We ran DFT-LDA on SrPdSb (space group P-6m2) and found that its frequency of the lowest Γ-point optical mode (negative values denote imaginary frequencies) is 90.74 cm-1.
We ran HSE06 hybrid DFT on CuNbO3 (space group No. 12) and found that its mean atomic volume is 14.0 Å³/atom. Experiment gives it a volume of 13.54 Å³/atom (diffraction).
We ran r2SCAN meta-GGA on YRh3P (space group No. 107) and found that its N(E) within ~0.2 eV of E_F is 0.480 states/eV per atom, its Hill-averaged shear modulus G_H is 58.07 GPa, its polycrystalline Young's modulus (Hill) is 157.4 GPa, its elastic modulus C11 is 239.0 GPa, its elastic modulus C12 is 140.2 GPa and its elastic modulus C13 is 155.4 GPa.
We ran r2SCAN meta-GGA on Ga5P4Sb (space group Imm2) (+1% biaxial strain in the (100) plane) (remark: without LO-TO splitting) and found that its highest phonon wavenumber at q = 0 (without LO–TO splitting) is 372 cm-1.